Simulation summary

- C14H16N2Se6 (P-1), at 4 GPa: rSCAN (remark: doubtful) directionally averaged hole effective mass (harmonic mean) 2.039 mₑ
- triclinic C9H11ClN2O (#2), at a pressure of 1 GPa: rVV10 average volume per atom 9 A^3/atom; vs measured: C9H11ClN2O (P-1) at ambient pressure: volume 10.41 Å³/atom (293 K, diffraction)